{"formula": "cubic WYF6", "sg": "Fm-3m", "case": "-0.5% biaxial strain in the (001) plane", "xc": "r2SCAN", "mean density of states in a window of roughly ±0.2 eV centred on EF [states/eV per atom]": 1.698, "energy difference ΔE with respect to the unstrained lattice [meV atom⁻¹]": 0.951, "mean in-plane stress σ∥ (positive = tensile) [GPa]": -1.302}
{"formula": "monoclinic Pt4Pd", "sg": "C2/m", "xc": "EAM (force field)", "remark": "without LO-TO splitting", "highest phonon wavenumber at q = 0 (without LO–TO splitting) [1/cm]": 183}
{"formula": "monoclinic S", "sg": "C2/c", "case": "at 8 GPa", "xc": "HSE06+D3", "calculated band gap [eV]": 2.6, "observed": "S (orthorhombic, Fddd) at ambient pressure: band gap 2.6 eV"}
{"formula": "tetragonal Au5MnSb", "sg": "P4/mmm", "xc": "MACE-MPA-0 (machine-learned potential)", "remark": "without LO-TO splitting", "highest phonon wavenumber at q = 0 (without LO–TO splitting) [1/cm]": 148}
{"formula": "AlB2-type TaB2", "sg": "P6/mmm", "case": "+2.4% uniaxial strain along [11-20]", "xc": "PBEsol", "mean density of states in a window of roughly ±0.2 eV centred on EF [states/eV per atom]": 0.328, "mean Fermi velocity ⟨vF⟩ [10⁵ m/s]": 8.716, "energy difference ΔE with respect to the unstrained lattice [meV atom⁻¹]": 7.881, "σ (uniaxial, tension positive) [GPa]": 11.38}
{"formula": "In2LaPt", "sg": "Cmcm", "xc": "BEEF-vdW", "mean density of states in a window of roughly ±0.2 eV centred on EF [states/eV per atom]": 0.681}
{"formula": "trigonal Sn2TiO6", "sg": "P312", "xc": "r2SCAN", "cell volume per atom [Å3/atom]": 11}
{"formula": "CrRhNi2", "sg": "F222", "case": "-1.2% biaxial strain in the (001) plane", "xc": "r2SCAN", "remark": "doubtful", "first-shell Cr bond distance (max.) [Å]": 2.571, "strain along the (001) plane normal [%]": 1.211}
{"formula": "tetragonal AlLiS2", "sg": "I-42d", "xc": "vdW-DF3-opt1", "cell volume per atom [Å3/atom]": 20}
{"formula": "monoclinic BiSn2Ni", "sg": "P21/m", "xc": "PBEsol", "ΔEf [eV/atom]": 0.0}
{"formula": "rhombohedral NiRuTiSi3", "sg": "R3m", "case": "on the lattice of WRuNiSi3", "xc": "HSE06", "mean density of states in a window of roughly ±0.2 eV centred on EF [states/eV per atom]": 0.373}
{"formula": "parawollastonite-type CdSiO3", "case": "+1% uniaxial strain along [010]", "xc": "r2SCAN", "energy difference ΔE with respect to the unstrained lattice [meV atom⁻¹]": 0.670, "σ (uniaxial, tension positive) [GPa]": 1.684}
{"formula": "orthorhombic InSe", "sg": "Pnnm", "xc": "LDA", "cell volume per atom [Å3/atom]": 25}
{"formula": "Cd4S2SeTe", "sg": "P3m1", "case": "-1% uniaxial strain along [0001]", "xc": "MACE-MPA-0 (machine-learned potential)", "remark": "without LO-TO splitting", "highest phonon wavenumber at q = 0 (without LO–TO splitting) [1/cm]": 263}
{"formula": "orthorhombic Ag6Au2P", "sg": "Immm", "xc": "PET-OMAD-S (machine-learned potential)", "cell volume per atom [Å3/atom]": 17}
{"formula": "Co2Pd3Pt3", "sg": "Fmmm", "xc": "PBEsol+DMFT", "remark": "not the ground state", "maximum dynamically screened moment of a d shell in the paramagnetic state [μB]": 1.829, "max. instantaneous d moment [μB]": 1.996}
{"formula": "orthorhombic Zn4RhIrSr2", "sg": "Amm2", "case": "+3.38% shear strain between [001] and [100]", "xc": "LDA", "mean density of states in a window of roughly ±0.2 eV centred on EF [states/eV per atom]": 0.496}
{"formula": "tetragonal Ni2BeSi", "sg": "P4/mmm", "xc": "HSE12s", "cell volume per atom [Å3/atom]": 10}
{"formula": "monoclinic Ga4Pd2Cu2Y3", "sg": "Cm", "case": "+1.5% biaxial strain in the (001) plane", "xc": "r2SCAN", "mean density of states in a window of roughly ±0.4 eV centred on EF [states/eV per atom]": 0.565, "energy difference ΔE with respect to the unstrained lattice [meV atom⁻¹]": 2.574, "mean in-plane stress σ∥ (positive = tensile) [GPa]": 1.583}
{"formula": "rhombohedral WZr4N5", "sg": "R-3m", "xc": "SOGGA", "calculated band gap [eV]": 0.0}
{"formula": "cubic FeTiO3", "sg": "Pm-3m", "xc": "r2SCAN", "remark": "doubtful", "cell volume per atom [Å3/atom]": 10, "observed": "FeTiO3 (R-3): volume 10.53 Å³/atom (diffraction)"}
{"formula": "Cs4CdSc2Cl12", "sg": "R-3m", "case": "+1.12% shear strain between [11-20] and [1-100]", "xc": "HSE06", "remark": "doubtful", "CBM effective mass [m₀]": 2.07}
{"formula": "orthorhombic CH4N2Se", "sg": "P21212", "case": "at 2 GPa", "xc": "LDA", "calculated band gap [eV]": 2.2}
{"formula": "PtPd3Ge4", "sg": "Pm", "xc": "PET-MAD-S 1.6 (machine-learned potential)", "Voigt–Reuss–Hill shear modulus [GPa]": 50.68, "Young's modulus (Voigt–Reuss–Hill average) [GPa]": 133.7, "VRH Poisson's ratio": 0.319, "vL (polycrystal) [km s⁻¹]": 4.308, "transverse sound velocity vt of the polycrystalline aggregate [km s⁻¹]": 2.221, "Debye temperature from elastic constants [K]": 292.3}
{"formula": "cubic ZnCdNa2F6", "sg": "Fm-3m", "xc": "PET-MAD-S 1.6 (machine-learned potential)", "remark": "without LO-TO splitting", "highest phonon wavenumber at q = 0 (without LO–TO splitting) [1/cm]": 564}
{"formula": "tetragonal MgCaRb2Sb2", "sg": "P-4m2", "case": "+1% uniaxial strain along [001], other dimensions held", "xc": "SCAN0", "calculated smallest valence-to-conduction band gap at the same k-point [eV]": 2.659, "energy difference ΔE with respect to the unstrained lattice [meV atom⁻¹]": 0.273, "σ (uniaxial, tension positive) [GPa]": 0.306}
{"formula": "orthorhombic AlIr6Sc5", "sg": "Immm", "xc": "PET-OMat-S (machine-learned potential)", "cell volume per atom [Å3/atom]": 16}
{"formula": "trigonal Ga4In3BN8", "sg": "P3m1", "xc": "PBEsol", "cell volume per atom [Å3/atom]": 12}
{"formula": "tetragonal AgPd3Nb2", "sg": "P4mm", "xc": "r2SCAN", "remark": "doubtful: the cell is unstable against strain in DFT", "C11 [GPa]": 195.9, "C12 [GPa]": 230.6, "C13 [GPa]": 144.8, "C33 [GPa]": 304.4, "C44 [GPa]": 73.86}
{"formula": "monoclinic Ni6Co3Cu5", "sg": "Cm", "xc": "PBEsol", "net magnetic moment μ [μB per atom]": 0.5}
{"formula": "trigonal Sn2As2Te5", "sg": "P-3m1", "case": "P-3m1 order with 14% unlike pairs", "xc": "LDA", "remark": "doubtful: it includes the strain energy of another functional's geometry", "energy per atom referenced to the P-3m1-ordered phase with 29% unlike pairs [meV atom⁻¹]": 1.492}
{"formula": "hexagonal TaP", "sg": "P63/mmc", "xc": "LDA", "cell volume per atom [Å3/atom]": 18}